First-principles data

| Formula | Symmetry | Case | measured | Theory | Result |
|---|---|---|---|---|---|
| Heusler TaCo2Al | - | +1% biaxial strain in the (110) plane | unstrained TaCo2Al (Fm-3m): ordered moment 0.75 μB (for Co) | DFT (PBEsol) | density of states within about 0.2 eV of the Fermi energy 0.454 states/eV per atom; Fermi-surface average of v_F 2.802 10⁵ m/s; spin polarization near the Fermi level 13.38 %; largest on-site spin moment 0.980 Bohr magnetons; magnetocrystalline anisotropy energy (MAE, easy axis positive) -0.022 meV/atom; magnetocrystalline anisotropy energy per unit volume (positive values favor an easy axis) -0.278 MJ/m³ |
| TaNbAs2 | Imm2 | -2.4% biaxial strain in the (001) plane | - | PET-OMat-S (machine-learned potential) | volume 17.3 Å3/atom |